Task: estimate the r2SCAN result for Y2FeCo3Si4 (C222).
Answer: K0 157 GPa

Q: What does r2SCAN give for the Si2B7P7 (11-23) surface (R3m)?
A: The E_surf is 1.7 J/m2.

Q: What does r2SCAN+rVV10 give for TlTaSe3 (Pnma)?
A: The magnetic moment is 0.0 μB per atom.

Task: estimate the r2SCAN+U result for TiOS (P213).
Answer: K0 152 GPa

Q: What does r2SCAN give for 3R-tantalum disulfide (R3m)?
A: The reflectivity difference ΔR between polarisations at λ = 633 nm is 7 points.

Q: What does HSE06 give for calcium tungstate (I41/a)?
A: The V/N is 13 Å³ per atom.
Measurements on it find a volume of 13.03 Å³/atom (diffraction).

Q: What does perturbation theory (r2SCAN) give for cubic BaSnO3 (Pm-3m)?
A: The ion-clamped dielectric constant passed to AMSET is 4.3.

Q: What does r2SCAN+rVV10 give for In2BiSe (I41/amd)?
A: The V/N is 27 Å³ per atom.

Q: What does r2SCAN give for Sr3FeVReO9 (P3m1)?
A: The spectral width of the transparent region above the lowest plasmon frequency is 0.00 eV, the chroma is 20, the lightness L* is 33, the CIELAB red–green component is 3, the b* component in CIE L*a*b* color space is -20 and the minimum plasma frequency over polarization directions is 0.12 eV.

Q: What does r2SCAN give for LiAlC (F-43m)?
A: The E_f is -0.2 eV/atom.

Q: What does r2SCAN give for Ga26O3N21 (Pm) (wavelength: 555, thickness: 200)?
A: The minimum plasma frequency over polarization directions is 0.26 eV, the ratio of the second-largest to the largest principal plasma energy is 0.79, the spectral width of the transparent region above the lowest plasmon frequency is 0.86 eV, the R(555 nm) is 15 %, the plasmonic figure of merit −ε′/ε″ at 555 nm is 0.00 and the lightness L* is 45.

Q: What does r2SCAN's bands with HSE06's correction to the gap (with spin-orbit coupling) give for KSnSb (P63mc) (temperature: 600, carriers: electrons, doping: 19)?
A: The calculated energy gap including spin-orbit interaction is 0.66 eV.
As measured, KSnSb (P63mc) has an optical gap of 0.54 eV (from a Tauc plot for an indirect gap, at an unstated temperature, by diffuse reflectance).